Calculated properties

compound; symmetry; system; theory; result; experiment
zinc tantalum tungsten oxide Zn7Ta8WO28; P1; -; DFT-r2SCAN; cell volume per atom 12.5 Å³ per atom; -
hafnium molybdenum silicide HfMoSi; P-62m; -; DFT-r2SCAN; cell volume per atom 16.4 Å³ per atom; -
D0a MoNi3; -; -; r²SCAN+rVV10; cell volume per atom 11.4 Å³ per atom; volume = 11.90 Å³/atom (diffraction)
CaSiF6 (calcium hexafluorosilicate); Fm-3m; -; a hybrid's calculation of manganese's light (HSE06 ΔSCF on r²SCAN+U's structure, scaled to measurement); luminescence energy of divalent manganese 2.555 eV; -
WMn8Ni9Al18; C2/m; (10-1) surface; DFT-r2SCAN; WF 4.59 eV; -
MnSn8Ge7F48; Fmmm; -; r²SCAN0; calculated electronic band gap 3.32 eV; -
C4P2F12; P-1; (101) facet; r²SCAN+rVV10; γ_surf 0.11 J/m^2; -
orthorhombic LaGaO3; Pnma; (121) surface; HSE06, as a correction to r²SCAN; "HSE06 electron affinity 2.00 eV; ionization energy I from DFT-HSE06 7.46 eV"; -
β-manganese dioxide; P42/mnm; -; r²SCAN+rVV10; "maximum atomic magnetic moment μ_max 2.38 μ_B; magnetisation μ_0M 0.00 T; energy gain of the FM state over the most stable alternative spin configuration -61.4 meV per magnetic atom"; ordered moment = 2.34 μB (rutile, for Mn, neutron scattering)
thallium molybdenum telluride TlMo3Te3; P63/m; (12-30) facet; DFT-PBEsol; γ_surf 0.17 J/m^2; -
zirconium vanadium carbide ZrV5C6; C2/m; (131) facet; DFT-r2SCAN; "hydrogen adsorption energy calculated with the r²SCAN functional -0.28 eV; chlorine adsorption energy calculated with the r²SCAN functional -1.56 eV; E_ads(H) − E_ads(Cl) (r2SCAN) 1.28 eV"; -
Ta-Pt-Sn compound TaPt12Sn3; P4/mmm; -; DFT-r2SCAN; cell volume per atom 16.2 Å³ per atom; -
calcium lead titanium oxide CaPbTi2O6; Amm2; -; DFT-r2SCAN; formation enthalpy -2.98 eV atom⁻¹; -
iridium sulfide IrS4; P21/c; -; r²SCAN+rVV10; "modulus of rigidity 24 GPa; tensile modulus 61 GPa"; -
titanium gallium nitride Ti4GaN2; P63/mmc; (10-13) facet; DFT-r2SCAN; WF 3.64 eV; -
Rb-Ni-Al compound RbNi2Al9; P6/mmm; (11-20) facet, spin-unpolarized; DFT-r2SCAN; γ_surf 1.17 J/m^2; -